Calculated properties

Sc2TaNbSe6 (R3), at 1 GPa by PET-OMAD-S (machine-learned potential) => V/N 21.2 Å³/atom
rock-salt MnO (Fm-3m) by rigid-ion Morse (force field) (remark: not the ground state) => V/N 10.9 Å³/atom; vs expt.: volume = 10.99 Å³/atom (diffraction)
CoFe2Pd (P4/mmm, tetragonal), (001) plane strained biaxially by -1.5% by DFT (PBE) => V/N 12.6 Å³/atom
elemental tin (Pm-3m, cubic) by PBEsol+D3(BJ) => V/N 26.7 Å³/atom; vs expt.: Sn (I41/amd): volume = 27.06 Å³/atom (298 K, diffraction)
titania (Fd-3m, cubic), (110) plane strained biaxially by -1.5% by Buckingham (force field) => V/N 25.3 Å³/atom; vs expt.: unstrained TiO2 (P42/mnm): volume = 10.41 Å³/atom (diffraction)
rubidium iodide (P63/mmc, hexagonal), relaxed at 1 GPa from wurtzite by MACE-MPA-0+D3(BJ) (machine-learned potential) => V/N 55.5 Å³/atom; vs expt.: RbI (Fm-3m) at ambient pressure: volume = 49.47 Å³/atom (diffraction)
ordered Si0.375Ge0.625 (P3m1, trigonal) by DFT (PBE) => V/N 22.5 Å³/atom
C2GePb3 (Imm2, orthorhombic) by DFT (PBEsol) => V/N 22.1 Å³/atom
InGaAlN3 (Imm2) by DFT (PBE) => V/N 12.8 Å³/atom
spinel CdIn2O4 (Fd-3m), +0.8% biaxial strain in the (001) plane by DFT (PBE) => V/N 14.6 Å³/atom; vs expt.: unstrained CdIn2O4 (Fd-3m): volume = 13.75 Å³/atom (diffraction)
ordered Mg0.5Zn0.5Se (P3m1, trigonal), (0001) plane strained biaxially by -1.6% by DFT (PBE) => V/N 24.7 Å³/atom
perovskite potassium magnesium hydride, (001) plane strained biaxially by +1.5% by DFT (PBEsol) => V/N 12.8 Å³/atom; vs expt.: unstrained KMgH3 (Pm-3m): volume = 13.04 Å³/atom (diffraction)
MoSSe (P-6m2, hexagonal) by PET-OMAD-S+D3(BJ) (machine-learned potential) => V/N 17.4 Å³/atom
tantalum(V) oxide (Cmmm, orthorhombic), (010) plane strained biaxially by -1.2% by DFT (PBEsol) => V/N 13.6 Å³/atom; vs expt.: unstrained Ta2O5 (Pmmm): volume = 12.73 Å³/atom (diffraction)
ilmenite-type MgGeO3 (R-3), at 2.5 GPa by MACE-MPA-0 (machine-learned potential) => V/N 9.9 Å³/atom; vs expt.: MgGeO3 (R-3) at ambient pressure: volume = 9.67 Å³/atom (diffraction)
FeNi (P-6m2, hexagonal) by EAM (force field) => V/N 10.6 Å³/atom; vs expt.: FeNi (P4/mmm): volume = 11.49 Å³/atom (diffraction)
cubic lead hafnium oxide (Pm-3m, cubic) by DFT (PBE) => V/N 14.5 Å³/atom; vs expt.: PbHfO3 (Pbam): volume = 14.12 Å³/atom (diffraction)
TaMoRu3Co3 (P4mm) by MACE-MPA-0 (machine-learned potential) => V/N 13.4 Å³/atom
Mg2ZnO3 (I4/mmm), -0.8% uniaxial strain along [100] by DFT (PBEsol) => V/N 9.4 Å³/atom
CO2 (C2221) by PET-OMAD-S (machine-learned potential) => V/N 7.9 Å³/atom; vs expt.: CO2 (Pa-3): volume = 14.82 Å³/atom (150 K, diffraction)
In2TeSe (R3m) by DFT-LDA => V/N 31.1 Å³/atom
O6SnSr2Ti (P4mm, tetragonal), (001) plane strained biaxially by +0.75% by MACE-MPA-0 (machine-learned potential) => V/N 13.3 Å³/atom
BaBiMnPb (Imm2, orthorhombic), uniaxially strained by +3.6% along [001] by DFT (PBE) => V/N 33.4 Å³/atom
GeN2OSi (Cm, monoclinic), (001) plane strained biaxially by -1.2% by AM05 => V/N 12.8 Å³/atom